compound	space group	case	theory	remark	result	lab value
LiLaSb$_{2}$ (lithium lanthanum antimonide)	P4/nmm	-0.75% biaxial strain in the (001) plane	PET-MAD-S 1.6 (machine-learned potential)	-	strain energy E$_{s}$ 0.994 meV per atom; mean in-plane stress σ$_{∥}$ (positive = tensile) -0.800 GPa	-
ordered In$_{0.6}$Ga$_{0.4}$P$_{0.2}$Sb$_{0.8}$	R3m	-	PET-OMAD-S (machine-learned potential)	-	B$_{0}$ 46 GPa	-
ScGa$_{2}$In$_{3}$N$_{6}$ (scandium gallium indium nitride)	C2/m	-	WC	-	calculated E$_{g}$ 1.01 eV	-
wurtzite AlAs	P63mc	-	PBE	-	V/N 23.5 A^3/atom	AlAs (F-43m): volume 22.67 Å³/atom (diffraction)
AsB$_{2}$Bi$_{2}$In	Cm	-	PET-OMAD-S (machine-learned potential)	-	V/N 22.0 A^3/atom	-
AsB$_{4}$Sb$_{3}$	Amm2	-	PET-OMAD-S (machine-learned potential)	without LO-TO splitting	top zone-centre optical mode 659 1/cm	-
Hf3NbO8	P4/mmm	-	PBE	-	V/N 10.8 A^3/atom	-
3C-SiC	F-43m	-	PBEsol	-	relative total energy (P3m1 phase taken as zero) -0.98 meV per atom	-